Simulation summary

We ran vdW-DF-C09 on orthorhombic Ru2Cl3Br3 (Amm2) ([100] axis strained by +3%, remaining dimensions unchanged) and found that its theoretical band gap is 0.00 eV. When tetragonal TiNbN2 (I4_1/amd) is calculated with optB88-vdW, the theoretical band gap is 0.00 eV. We ran MACE-MPA-0 (machine-learned potential) on Chevrel-phase NaMo6Se8 (under biaxial strain of +1% in the (10-10) plane) and found that its volume is 21.7 Å³ per atom. Measurements on unstrained NaMo6Se8 (R-3) find a volume of 20.66 Å³/atom (300 K, diffraction). We ran MACE-MPA-0 (machine-learned potential) on tetragonal PtCdS2 (P4/mmm) (remark: without LO-TO splitting) and found that its highest zone-center phonon frequency is 279 cm⁻¹. When KLaScTaO6 (P4mm) is calculated with MACE-MPA-0 (machine-learned potential), the volume is 13.6 Å³ per atom. When tetragonal NbAs (I4_1md) (under biaxial strain of -1% in the (001) plane) is calculated with PET-OMAD-S (machine-learned potential), the volume is 17.1 Å³ per atom. Measurements on unstrained NbAs (I41md) find a volume of 17.39 Å³/atom (diffraction). When tetragonal SrCaRu2O6 (P4/mmm) is calculated with GGA-PBE, the net magnetic moment is 0.41 μB per atom. We ran MEAM (force field) on MnFeCo6 (P4/mmm) and found that its elastic constant C44 is 103.0 GPa, its Poisson's ratio (Hill average) is 0.329, its longitudinal speed of sound in a polycrystal is 5.950 km/s, its transverse speed of sound in a polycrystal is 3.006 km/s and its elastic Debye temperature is 447.9 K. When tetragonal ZnCu3O4 (P4mm) is calculated with r2SCAN+D3(BJ), the density of states within about 0.2 eV of the Fermi level is 0.349 states/eV per atom. When hexagonal Cr3Fe3Ir2 (P-6m2) is calculated with r2SCAN+rVV10, the volume is 11.5 Å³ per atom. When orthorhombic Mg3Zn2S5 (Immm) is calculated with rSCAN, the theoretical band gap is 1.83 eV. We ran GFN1-xTB (tight binding) on tetragonal Cu5FBr4 (I4/mmm) and found that its theoretical smallest direct gap is 0.820 eV. When hexagonal WReSe4 (P-6m2) is calculated with r²SCAN, the density of states within about 0.2 eV of the Fermi level is 0.366 states/eV per atom, the spin polarisation near the Fermi level is 75.37 % and the largest spin moment on one atom is 0.886 μB. We ran GGA-PBEsol on a sheet of HfS2 (on the lattice of PtS2) and found that its lowest optical phonon at the zone centre (negative if imaginary) is 154.5 cm⁻¹. We ran r²SCAN on orthorhombic Si5C4Ge (Imm2) and found that its volume is 11.9 Å³ per atom. When rhombohedral PtB2CrO6 (R-3) is calculated with PBE+U, the net magnetic moment is 0.00 μB per atom.